Calculated properties

formula  symmetry  system  observed  theory  remark  result
Br₃CoCs  P6₃/mmc  -  -  GGA-PBEsol  -  N(E) within ~0.2 eV of E_F 0.907 states/eV per atom; spin polarization around the Fermi energy -83.92 %; highest spin magnetic moment among all atomic sites 2.371 Bohr magnetons
Co₄NiSi₉W  R3m  -  -  HSE  -  N(E) within ~0.4 eV of E_F 0.230 states/eV per atom
Ge₂Ti₂W  P4/mbm  -  -  PET-OMat-S (machine-learned potential)  without LO-TO splitting  highest Γ-point phonon frequency 329 cm^-1
Pd₂Ti  I4/mmm  P = 10 GPa  -  WC  -  N(E) within ~0.2 eV of E_F 0.675 states/eV per atom; average Fermi velocity 3.366 10⁵ m/s
PtGe  P63/mmc  on the lattice of NiGe  -  MS2  -  N(E) within ~0.2 eV of E_F 0.259 states/eV per atom
BCl3  P63/m  at 8 GPa  -  DFT-LDA  -  volume 16.9 Å³/atom
Ba₄O₈RuTi  Cmmm  -1.5% [010] uniaxial strain  -  rSCAN  -  computed energy gap 0.28 eV
Ge₂LaMnPd  I4̄m2  parallel spins  -  GGA-PBEsol  -  total magnetic moment per atom 0.73 μB/atom
YbI2  Pnnm  -  -  HSE  -  median photon energy of the optical transitions 7.905 eV
Mg2NiO4  Cmmm  on the lattice of Mg2PdO4  -  RS-DDH  -  computed minimum direct energy gap 2.960 eV
Hf3NbN  Pm-3m  -  -  WC  -  bulk modulus B 177 GPa
In₂Ni₅Pd  I4/mmm  -  -  PBEsol+SOC  -  total magnetic moment per atom 0.17 μB/atom
AgSe₂Y  C2/m  biaxial ε_∥ = +3%, (100) plane  -  PET-MAD-S 1.6 (machine-learned potential)  -  strain-induced change in total energy 11.70 meV per atom; avg. in-plane stress (+ = tension) 2.295 GPa
AsSU  I4/mmm  -  AsSU (ZrSiS type, P4/nmm): ordered moment = 1.2 μB (for U)  GGA-PBEsol  -  N(E) within ~0.2 eV of E_F 1.643 states/eV per atom; spin polarization around the Fermi energy 74.94 %; highest spin magnetic moment among all atomic sites 1.791 Bohr magnetons
C18H8B2N4O4  P-1  at 2 GPa  C18H8B2N4O4 (P-1): a = 5.962, b = 6.024, c = 12.686 Å (single crystal, 173 K, single-crystal X-ray diffraction, on the paper's own axes)  r²SCAN+D3(BJ)  -  cell length a 5.516 Å; cell parameter along the b axis 5.745 Å; c-axis lattice parameter 12.18 Å; crystallographic density D_x 1.710 g/cm³; mean nearest-neighbor separation 1.193 Å; shortest H–neighbor distance in the first coordination shell 1.076 Å
C₁₆H₄₈Ge₄In₂P₂  P1̄  -  -  HSE06+D3  -  cell length a 9.182 Å; cell parameter along the b axis 9.448 Å; c-axis lattice parameter 9.675 Å; crystallographic density D_x 1.825 g/cm³; mean nearest-neighbor separation 1.201 Å
S₆SeTeW₄  Pm  -  -  vdW-DF2  doubtful: it includes the strain energy of another functional's geometry  ΔH_f -0.58 eV/atom
BeHg₂Se₂Te  P3m1  -  -  GGA-PBEsol  -  wavenumber of the lowest-lying optical phonon at the Brillouin zone centre (negative if imaginary) 20.71 cm^-1
monoclinic Cu2SiS3  Cc  +5.4% shear strain between [100] and [010]  unstrained Cu2SiS3 (Cc): band gap = 2.56 eV (powder)  HSE  -  computed energy gap 2.49 eV
C₃₀H₁₈  P2₁/c  -  -  MS1  -  hole effective mass m_h* harmonically averaged over directions 1.518 m_0
In₂Se₆Zn₃  R3  +1.5% [112̄0] uniaxial strain  -  MACE-MPA-0 (machine-learned potential)  -  volume 27.0 Å³/atom
A15 SnZr₃  Pm3̄n  -  -  AM05  -  ΔH_f -0.42 eV/atom
Ag₂GeP₆Si₂Sn  P1  P1 configuration, 50% heteroatomic pairs  -  r²SCAN  -  ΔH_f -0.08 eV/atom
Ba2SeH2  I4/mmm  +0.8% uniaxial strain along [100]  -  GGA-PBEsol  doubtful: two programs disagree under PBEsol  hole effective mass m_h* harmonically averaged over directions 1.623 m_0